First-principles data

HSE06+BSE run on Hf4SrBa3O12 (Amm2, orthorhombic), +2.4% (001) biaxial strain finished: refractive index at 589 nm including excitonic effects = 2.165
PET-OMAD-S (machine-learned potential) run on Ga2Al2P3As (P3m1) (remark: without LO-TO splitting) finished: highest phonon wavenumber at q = 0 (without LO–TO splitting) = 433 1/cm
r2SCAN+rVV10 run on NiRuBaAs2 (I-4m2, tetragonal) finished: volume = 20.3 Å³ per atom
HSE06 run on CuPdSbO (P4/nmm, tetragonal) (remark: without LO-TO splitting) finished: highest phonon wavenumber at q = 0 (without LO–TO splitting) = 526 1/cm
GGA-PBEsol run on Zn3BeS2TeSe (Amm2, orthorhombic) finished: hole eff. mass (directional harmonic avg.) = 0.314 mₑ, G_VRH = 34.03 GPa, Young's modulus (Voigt–Reuss–Hill average) = 87.74 GPa, maximum zone-centre phonon frequency ω_max of the modelled cell = 504.4 1/cm, energy of mixing ΔE_mix (reference states: BeZn3S2Se2 and BeZn3S2Te2, both in space group Amm2) = -11.23 meV/atom, ν (Hill average) = 0.289
PET-OMAD-S (machine-learned potential) run on AlAg2Sc3 (P-3m1, trigonal) finished: formation energy = -0.36 eV atom⁻¹
LDA run on chalcopyrite TlCuSe2 finished: volume = 25.1 Å³ per atom; vs experiment: volume 24.81 Å³/atom (diffraction)
GGA-PBEsol run on ordered Nb0.5Ta0.5Ru2 (Amm2, orthorhombic) (remark: doubtful: the cell and its end members may not have kept one structure) finished: energy of mixing ΔE_mix (reference states: NbTa5 and NbRu5, both in space group Cmmm) = -18.07 meV/atom